{"formula": "YAlAs2", "sg": "P4/mmm", "xc": "PET-OMat-S (machine-learned potential)", "single-crystal elastic constant C44 [GPa]": 21.43, "Poisson's ratio (Voigt–Reuss–Hill average)": 0.298, "longitudinal sound velocity v_l (polycrystalline) [km/s]": 5.084, "polycrystalline transverse sound velocity [km/s]": 2.725, "Debye temperature from elastic wave velocities [K]": 320.2}
{"formula": "Au", "sg": "Fm-3m", "measured": "C44 = 42 GPa (cubic, single crystal, 296.5 K), Poisson's ratio = 0.422 (cast), longitudinal speed of sound = 3.24 km/s (approximate), transverse speed of sound = 1.19 km/s (polycrystal), Debye temperature = 165 K (fcc, 0 K, calorimetric)", "xc": "r²SCAN+rVV10", "single-crystal elastic constant C44 [GPa]": 30.13, "Poisson's ratio (Voigt–Reuss–Hill average)": 0.440, "longitudinal sound velocity v_l (polycrystalline) [km/s]": 3.203, "polycrystalline transverse sound velocity [km/s]": 1.048, "Debye temperature from elastic wave velocities [K]": 137.1}
{"formula": "ordered HgSe0.5Te0.5", "sg": "P3m1", "case": "fixed Cd2SeTe cell", "xc": "DFT-LDA", "remark": "doubtful", "single-crystal elastic constant C44 [GPa]": 10.54, "Poisson's ratio (Voigt–Reuss–Hill average)": 0.408, "longitudinal sound velocity v_l (polycrystalline) [km/s]": 2.964, "polycrystalline transverse sound velocity [km/s]": 1.170, "Debye temperature from elastic wave velocities [K]": 127.4}
{"formula": "L21 Ni2ZnGe", "xc": "DFT-LDA", "single-crystal elastic constant C44 [GPa]": 89.34, "Poisson's ratio (Voigt–Reuss–Hill average)": 0.395}
{"formula": "W", "sg": "Im-3m", "measured": "C44 = 160.7 GPa (single crystal, 300 K, adiabatic), plasma energy = 6.4 eV, Poisson's ratio = 0.28 (polycrystal, 295 K), longitudinal speed of sound = 5410 m/s, transverse speed of sound = 2887 m/s, or 2.887 km/s (293 K); W (Im-3m): product of resistivity and mean free path = 10.1 10⁻¹⁶ Ω m² (film, by Fuchs' model, Fuchs-Sondheimer fit of resistivity against thickness)", "xc": "DFT (PBEsol)", "single-crystal elastic constant C44 [GPa]": 152.1, "free-carrier plasma energy averaged over all directions [eV]": 7.750, "direction-averaged resistivity scaling figure of merit (ρ_0λ) [10⁻¹⁶ Ω m²]": 7.964, "Poisson's ratio (Voigt–Reuss–Hill average)": 0.293, "longitudinal sound velocity v_l (polycrystalline) [km/s]": 5.255, "polycrystalline transverse sound velocity [km/s]": 2.844}
{"formula": "NaLiHfMoO6", "sg": "R3", "xc": "PET-MAD-S 1.6+D3(BJ) (machine-learned potential)", "single-crystal elastic constant C44 [GPa]": 50.53}
{"formula": "ordered AlAs0.5Sb0.5", "sg": "R3m", "xc": "PET-MAD-S 1.6 (machine-learned potential)", "single-crystal elastic constant C44 [GPa]": 29.23}
{"formula": "Ga3As2Sb", "sg": "I-4m2", "xc": "DFT (PBEsol)", "remark": "doubtful: the k-mesh, or the interpolation on it, may be too coarse", "single-crystal elastic constant C44 [GPa]": 43.70, "Poisson's ratio (Voigt–Reuss–Hill average)": 0.251, "H_V (empirical estimate) [GPa]": 5.309, "longitudinal sound velocity v_l (polycrystalline) [km/s]": 4.421, "polycrystalline transverse sound velocity [km/s]": 2.548, "Debye temperature from elastic wave velocities [K]": 289.7}